Computed values

Calculations on monoclinic La2 O7 Ti2 (C2/m) with MACE-MPA-0+D3(BJ) (machine-learned potential) (remark: without LO-TO splitting) yield a highest zone-center phonon frequency of 798 cm⁻¹.

With rev-vdW-DF2+U, we obtain for Al3VO4Cl4 (Fmm2) (remark: doubtful) a hole mass (harmonic mean over directions) of 2.560 m_e.

Calculations on Zr2VB4 (Immm) (-2.4% biaxial strain in the (001) plane) with PET-OMAD-S (machine-learned potential) yield a volume of 10.5 Å³ per atom.

Calculations on orthorhombic Ge1 Hf1 O8 Si2 (Cmmm) with DFT-PBEsol yield a mean electron effective mass of 0.42 electron masses.

Calculations on orthorhombic Ag1 Zn2 Zr1 (Amm2) (in the MgZrZn$_2$ lattice) with BEEF-vdW yield a density of states within about 0.2 eV of the Fermi level of 0.669 states/eV per atom and a mean Fermi velocity of 3.505 10⁵ m/s.

With DFT-PBEsol, we obtain for tetragonal Cd2 Ge1 Sc1 (P4/mmm) a lowest optical phonon at the zone centre (negative if imaginary) of 78.53 cm⁻¹.

Calculations on marcasite FeS$_2$ (ε$_{biax}$ = +1.5% in the (001) plane) with WC yield a volume of 13.5 Å³ per atom. Experiment gives unstrained FeS2 (Pnnm) a volume of 13.61 Å³/atom (diffraction).

Calculations on trigonal Nb1 S1 Se3 W1 (P3m1) (ε$_{biax}$ = +1.6% in the (0001) plane) with HSE06+D3(BJ) yield a density of states within about 0.2 eV of the Fermi level of 0.392 states/eV per atom, an energy relative to the unstrained cell of 7.169 meV/atom and a mean in-plane stress, positive in tension of 3.885 GPa.

With DFT-r2SCAN, we obtain for hexagonal Al6 Cu1 Ge2 (P$\bar{6}$2m) a volume of 16.3 Å³ per atom.

With HSE03, we obtain for α-Ti (P63/mmc) (+3.6% shear strain between [0001] and [11-20]) a calculated band gap of 0.00 eV. When unstrained Ti (P63/mmc) is measured, the band gap is 0 eV (a metal, no gap).

With DFT-r2SCAN, we obtain for cubic Au3 Cr1 (Pm$\bar{3}$m) a lowest optical phonon at the zone centre (negative if imaginary) of 80.06 cm⁻¹.

Calculations on Mn2PtSn (F-43m) with optPBE-vdW (remark: not the ground state) yield a lowest optical phonon at the zone centre (negative if imaginary) of 118.5 cm⁻¹.

Calculations on rhombohedral C2 O6 Sr1 Zn1 (R$\bar{3}$) with BLYP yield an elastic Debye temperature of 378.9 K.

With DFT-r2SCAN, we obtain for orthorhombic Au1 Cs1 Mg1 S2 (Cmme) a mean electron effective mass of 0.45 electron masses.

With DFT-r2SCAN, we obtain for orthorhombic Si11 Sn1 (Pmm2) (in the GeSi$_{11}$ lattice) a mean distance to the nearest neighbour of 2.339 Å and a mean distance from the Sn site to its 4 nearest neighbours of 2.516 Å.

With DFT-r2SCAN, we obtain for monoclinic Hf1 O8 Ti1 Zr2 (Pm) (ε$_{biax}$ = +2% in the (001) plane) a lowest optical phonon at the zone centre (negative if imaginary) of -129.2 cm⁻¹, a mean electronic relative permittivity of 3.185 and a long-wavelength refractive index (mean over directions) of 1.785.

With WC, we obtain for W2GeSi (Fm-3m) a density of states within about 0.2 eV of the Fermi level of 1.081 states/eV per atom and a mean Fermi velocity of 4.230 10⁵ m/s.

With PET-MAD-S 1.6 (machine-learned potential), we obtain for rhombohedral Ca1 Hf1 N2 (R$\bar{3}$m) a volume of 12.9 Å³ per atom.

Calculations on monoclinic Al2 B2 Ga1 N5 (Cm) with r2SCAN+D3(BJ)-ATM yield a formation energy of -1.07 eV per atom.

Calculations on Ba4AsCl5 (Immm) with r2SCAN+D3(BJ)-ATM yield a volume of 36.1 Å³ per atom.

With DFT-r2SCAN, we obtain for orthorhombic C1 Si1 (I2$_1$2$_1$2$_1$) (ε$_{biax}$ = +0.5% in the (001) plane) a calculated band gap of 0.00 eV. When unstrained C1 Si1 (6H, P63mc) is measured, the band gap is 3.02 eV.

With DFT (LDA), we obtain for cubic Te1 V3 (Pm$\bar{3}$m) a calculated band gap of 0.00 eV.

Calculations on Pt2In2Sn (P-3m1) with DFT-PBEsol yield a bulk modulus of 123 GPa.

Calculations on orthorhombic Be1 S3 Zn2 (Imm2) with BLYP+U yield a volume of 19.1 Å³ per atom.

With DFT-PBEsol, we obtain for tetragonal Co2 Cu1 Hf3 (P4/mmm) a bulk modulus of 166 GPa.

With DFT-PBEsol, we obtain for orthorhombic Au1 Rb1 S1 Se1 (Pmc2$_1$) a formation energy of -0.59 eV per atom.

With DFT-PBEsol, we obtain for ScInS2 (P63/mmc) an elastic constant C33 of 118.9 GPa, an elastic constant C44 of 30.38 GPa, a Poisson's ratio (Hill average) of 0.245, a longitudinal speed of sound in a polycrystal of 4.771 km/s, a transverse speed of sound in a polycrystal of 2.772 km/s and an elastic Debye temperature of 329.9 K.

Calculations on orthorhombic Ag1 Al1 S1 Se1 (I2$_1$2$_1$2$_1$) with DD-r2SCANH yield a calculated smallest direct gap of 3.259 eV.

Calculations on cubic Ni2 Sb1 Zn1 (Fm$\bar{3}$m) with DFT-HSE06 (remark: without LO-TO splitting) yield a highest zone-center phonon frequency of 176 cm⁻¹.

With DFT-r2SCAN, we obtain for monoclinic In1 O4 Rh1 (P2$_1$/c) (remark: without LO-TO splitting) a highest zone-center phonon frequency of 692 cm⁻¹.

With PET-OMat-S (machine-learned potential), we obtain for monoclinic Cd1 Mg1 S4 Zn2 (Cm) (ε$_{biax}$ = +2.4% in the (001) plane) an energy relative to the unstrained cell of 6.607 meV/atom and a mean in-plane stress, positive in tension of 1.947 GPa.

With LC-ωPBE, we obtain for tetragonal Al2 C1 O1 (P$\bar{4}$m2) a calculated smallest direct gap of 7.470 eV.